At the DFT-PBEsol level, Na4AuIBrCl (P2/m, monoclinic) shows a mean electronic relative permittivity of 3.784 and a long-wavelength refractive index (mean over directions) of 1.945. At the PBEsol+D3(BJ) level, MgGeP2 (I-42d) (remark: doubtful) shows a mean electronic relative permittivity of 9.582 and a long-wavelength refractive index (mean over directions) of 3.095. At the GAM level, BaSrCaF6 (Imm2, orthorhombic) shows a mean electronic relative permittivity of 2.270 and a long-wavelength refractive index (mean over directions) of 1.507. Measurements on BaSrCaF6 (alloy, Fm-3m) find a refractive index of 1.4458 (at 1539 nm, prism critical-angle refractometry). At the DFT-r2SCAN level, RbNaCdO2 (C2/m) shows a mean electronic relative permittivity of 3.562 and a long-wavelength refractive index (mean over directions) of 1.887. According to N12, Y2C3N6 (C2/m, monoclinic) ((001) biaxial strain, ε∥ = +2.4%, ε⊥ = 0) has a mean electronic relative permittivity of 4.305 and a long-wavelength refractive index (mean over directions) of 2.075. At the DFT-PBEsol level, NaCu2Ag3Cl6 (C2) (remark: doubtful) shows a mean electronic relative permittivity of 4.439 and a long-wavelength refractive index (mean over directions) of 2.107. At the DFT-PBEsol level, TiPdPb (F-43m, cubic) (remark: doubtful) shows a mean electronic relative permittivity of 26.39 and a long-wavelength refractive index (mean over directions) of 5.137. At the DFT-r2SCAN level, KNaLiVSe4 (I-4, tetragonal) (remark: doubtful) shows a mean electronic relative permittivity of 5.262 and a long-wavelength refractive index (mean over directions) of 2.294. At the AK13 level, ordered BeZn0.5Hg0.5S2 (P-42m, tetragonal) (+0.5% biaxial strain parallel to (001)) shows a mean electronic relative permittivity of 5.297, a long-wavelength refractive index (mean over directions) of 2.302 and a birefringence (extraordinary less ordinary index) of 0.054. According to DFT-PBEsol, SrCu2SiS4 (I-42m, tetragonal) (+3.6% biaxial strain parallel to (001)) (remark: doubtful) has a mean electronic relative permittivity of 7.622 and a long-wavelength refractive index (mean over directions) of 2.761. At the DFT-PBEsol level, ordered In0.25Ga0.75P (P3m1, trigonal) (remark: doubtful) shows a mean electronic relative permittivity of 10.60 and a long-wavelength refractive index (mean over directions) of 3.256. At the DFT-r2SCAN level, CsLu2F7 (Cmmm) shows a mean electronic relative permittivity of 2.252 and a long-wavelength refractive index (mean over directions) of 1.501. According to DFT-PBEsol, ordered ZnS0.75Te0.25 (Cm, monoclinic) (remark: doubtful) has a mean electronic relative permittivity of 6.856 and a long-wavelength refractive index (mean over directions) of 2.619. According to DFT-r2SCAN, Cs2LaAgI6 (P-3m1) has a mean electronic relative permittivity of 3.629, a long-wavelength refractive index (mean over directions) of 1.905 and a birefringence (extraordinary less ordinary index) of 0.048. At the DFT-r2SCAN level, Cs2RbAgF4 (Immm) shows a mean electronic relative permittivity of 2.437 and a long-wavelength refractive index (mean over directions) of 1.561. At the N12 level, ScPS2Se2 (C2) (remark: doubtful) shows a mean electronic relative permittivity of 7.120 and a long-wavelength refractive index (mean over directions) of 2.668. At the LDA+U level, Ba3HfSn2O9 (P-3m1, trigonal) shows a mean electronic relative permittivity of 4.617, a long-wavelength refractive index (mean over directions) of 2.149 and a birefringence (extraordinary less ordinary index) of -0.002. According to DFT-PBEsol, Cd2Sn3O8 (C2/m) (remark: doubtful) has a mean electronic relative permittivity of 4.473 and a long-wavelength refractive index (mean over directions) of 2.115. According to r2SCAN+D4, SbInO3 (Pnma, orthorhombic) has a mean electronic relative permittivity of 5.415 and a long-wavelength refractive index (mean over directions) of 2.327. At the r2SCAN+D3(BJ)-ATM level, KRbLaBiSe4 (P2/m, monoclinic) shows a mean electronic relative permittivity of 6.130 and a long-wavelength refractive index (mean over directions) of 2.476. At the DFT-PBEsol level, TlIn4I4Br (Immm) (remark: doubtful) shows a mean electronic relative permittivity of 8.245 and a long-wavelength refractive index (mean over directions) of 2.871. According to PBEsol+U, ordered CoPSe0.75S0.25 (R3, rhombohedral) has a mean electronic relative permittivity of 19.14 and a long-wavelength refractive index (mean over directions) of 4.375. According to DFT-r2SCAN, Sc2CuAgSe4 (Cm, monoclinic) (under an applied pressure of 6 GPa) (remark: doubtful) has a mean electronic relative permittivity of 10.19 and a long-wavelength refractive index (mean over directions) of 3.191. According to DFT-PBEsol, Al3AsSb2 (Imm2, orthorhombic) (remark: doubtful) has a mean electronic relative permittivity of 11.32, a mean lattice thermal conductivity at 300 K of 30.80 W/(m K), a mean lattice thermal conductivity at 300 K with a single isotope of each element of 31.31 W/(m K) and a long-wavelength refractive index (mean over directions) of 3.364. According to DFT-PBEsol, ordered Mg0.25Zn0.25Cd0.5S0.5Se0.5 (Pm, monoclinic) (remark: doubtful) has a mean electronic relative permittivity of 6.283 and a long-wavelength refractive index (mean over directions) of 2.506. At the DFT-PBEsol level, Cs2TlInCl4 (P2/m, monoclinic) shows a mean electronic relative permittivity of 3.374 and a long-wavelength refractive index (mean over directions) of 1.837. According to DFT (LDA), AgAsN2 (I-42d, tetragonal) (remark: doubtful) has a mean electronic relative permittivity of 7.687 and a long-wavelength refractive index (mean over directions) of 2.772. At the DFT-PBEsol level, Cs2ThIBr5 (Cm, monoclinic) shows a mean electronic relative permittivity of 3.425 and a long-wavelength refractive index (mean over directions) of 1.851. At the DFT-PBEsol level, Rb2LiIrI5Br (Cm) shows a mean electronic relative permittivity of 4.209 and a long-wavelength refractive index (mean over directions) of 2.051. According to r2SCAN+D3(BJ)-ATM, ordered Sr0.75Ca0.25S (Cmmm, orthorhombic) has a mean electronic relative permittivity of 4.380 and a long-wavelength refractive index (mean over directions) of 2.093. According to r2SCAN+D3(BJ)-ATM, wurtzite-derived zinc silicon nitride has a mean electronic relative permittivity of 4.793 and a long-wavelength refractive index (mean over directions) of 2.189. Measurements on ZnSiN2 (Pna21) find a refractive index of 2.179 (film, at 676.4 nm, in the basal plane, TE min guided mode, assumed to be n_x). According to r2SCAN+D4, Fr5HBr4 (I4/m) has a mean electronic relative permittivity of 2.632, a long-wavelength refractive index (mean over directions) of 1.622 and a birefringence (extraordinary less ordinary index) of -0.003.